DFT results

MACE-MPA-0 (machine-learned potential) predicts that cubic ZrFeCo4 (space group F-43m) has a V/N of 13.0 Å^3/atom.
PET-MAD-S 1.6 (machine-learned potential) gives γ-cesium lead iodide (space group Pnma) a V/N of 46.1 Å^3/atom. Measurements on it find a volume of 44.51 Å³/atom (295 K, diffraction).
SevenNet-l3i5 (machine-learned potential) predicts that AuNiBi2 (space group P-3m1) has a V/N of 22.9 Å^3/atom.
MACE-MPA-0 (machine-learned potential) predicts that tetragonal Cs2YbCl4 (space group I4/mmm) has a V/N of 36.8 Å^3/atom.
SevenNet-l3i5 (machine-learned potential) predicts that Nb3Cu2Al4 (space group C2/m) has a V/N of 15.6 Å^3/atom.
rVV10 predicts that monoclinic RhMn2NiSe8 (space group C2/m) (remark: not the ground state) has a V/N of 20.5 Å^3/atom.
CAM-B3LYP gives monoclinic Sr6IrRhC6P4N2 (space group Pm) a V/N of 22.3 Å^3/atom.
r2SCAN+D4 gives CsSrSb (space group P4/nmm) a V/N of 47.9 Å^3/atom.